First-principles data

crystal; symmetry; system; method; remark; result; lab value
AlGaN2; R-3m, #166; -; HSE; -; "density ρ 5.899 g/cm^3; avg. NN distance r_NN 2.049 Å"; -
AgPt7; R-3m, #166; at 5 GPa; r²SCAN; -; relative volume change -1.930 %; -
Y4PtGa3; Imm2, #44; at 0.5 GPa; HSE; -; calculated band gap E_g 0.0 eV; -
TaCo7; Fm-3m; -; OFR2; -; formation enthalpy 0.0 eV per atom; -
RuCu3Al6; P3m1; -; PET-MAD-S 1.6 (machine-learned potential); -; volume per atom 15 Å3/atom; -
Sn2Pb2SSeTe2; R3m, #160; -; BEEF-vdW; doubtful: it includes the strain energy of another functional's geometry; formation enthalpy -0.4 eV per atom; -
TaSiGe; P3_112, #151; -1.6% uniaxial strain along [0001]; HSE; -; volume per atom 15 Å3/atom; -
Ti4CrC2N3; I4mm, #107; -; GGA-PBEsol; not the ground state; calculated band gap E_g 0.0 eV; -
Zr4RhPdP2; Pm, #6; -; GGA-PBEsol; -; volume per atom 18 Å3/atom; -
Zr3Co2In3; P-62m, #189; -; PET-OMat-S (machine-learned potential); -; formation enthalpy -0.4 eV per atom; -
Hf2MnAu9; P4/mmm, #123; on the lattice of Nb2MnAu9; PET-OMat-S (machine-learned potential); -; "C44 17.57 GPa; ν_H 0.442; isotropic aggregate V_P 3.144 km/s; v_t (polycrystal) 1.016 km/s; θ_D from the mean sound velocity 131.4 K"; -
C10H6Ga2F4N4; C2/m, #12; -; HSE06+D3; -; electron effective mass m* 2.90 m_e; -
1T-NbSe2; P-3m1; +2.4% uniaxial strain along [1-100]; r2SCAN+D3(BJ); -; volume per atom 22 Å3/atom; unstrained NbSe2 (P-6m2): volume 21.56 Å³/atom (diffraction)
AgZnGaS3; Cm, #8; +2% biaxial strain in the (001) plane; r2SCANh; -; calculated band gap E_g 1.8 eV; -
layered hexagonal MgMoN2; -; -0.5% uniaxial strain along [11-20]; TASK; -; directionally averaged hole effective mass (harmonic mean) 0.399 m_e; -
HgZn3S2Se2; R3m, #160; +2% biaxial strain in the (0001) plane, other dimensions held; HSE; -; "avg. NN distance r_NN 2.437 Å; minimum first-shell distance around S 2.360 Å; first-shell S bond distance (max.) 2.457 Å"; -